Calculated properties

1. TiZrSSe3 in Pm: r2SCAN+rVV10 cell volume per atom 23.2 Å3/atom
2. B2 PdTi, under an applied pressure of 5 GPa: HSE06 cell volume per atom 15.2 Å3/atom; vs experimental value: PdTi (Pm-3m) at ambient pressure: volume = 16.08 Å³/atom (diffraction)
3. Cu2HgTiS4 in I-42m: r2SCAN cell volume per atom 20.2 Å3/atom
4. Mo3VS7Se in Cm: rVV10 cell volume per atom 18.6 Å3/atom
5. Hf2S in P63/mmc: PET-MAD-S 1.6 (machine-learned potential) cell volume per atom 19.4 Å3/atom
6. Ti9O17 in P-1, -1% biaxial strain in the (010) plane: PET-OMat-S (machine-learned potential) cell volume per atom 10.7 Å3/atom; vs experimental value: unstrained Ti9O17 (P-1): volume = 10.53 Å³/atom (diffraction)
7. W3TiS7Se in P3m1: rev-vdW-DF2 cell volume per atom 18.5 Å3/atom
8. CuCo in R-3m: PBEsol cell volume per atom 10.9 Å3/atom